Computed values

Crystal & Symmetry & Case & expt. & Method & Result \\
\hline
CsCl-type RuGa & - & -1% biaxial strain in the (110) plane & unstrained RuGa (Pm-3m): volume 13.64 Å³/atom (diffraction) & DFT-PBEsol & volume 13.2 Å3/atom \\
WC-type MoP & - & - & a = 3.23, c = 3.207 Å (WC type, hexagonal), density 7.34 g/cm³ (hexagonal, 298 K) & DFT-PBEsol & a-axis length 3.206 Å; cell parameter along the c axis 3.173 Å; D$_{calc}$ 7.459 g/cm³; mean distance to the closest neighbouring atom 2.438 Å; shortest Mo–neighbor distance in the first coordination shell 2.438 Å; distance from Mo to its farthest first-shell neighbor 2.438 Å \\
purple plague (AuAl2) & Fm-3m & at 10 GPa & AuAl2 (Fm-3m) at ambient pressure: volume 18.00 Å³/atom (diffraction) & MACE-MPA-0 (machine-learned potential) & volume 17.2 Å3/atom \\
matlockite-type BaFCl & P4/nmm & - & - & DFT-PBE & electron band mass 0.58 m₀ \\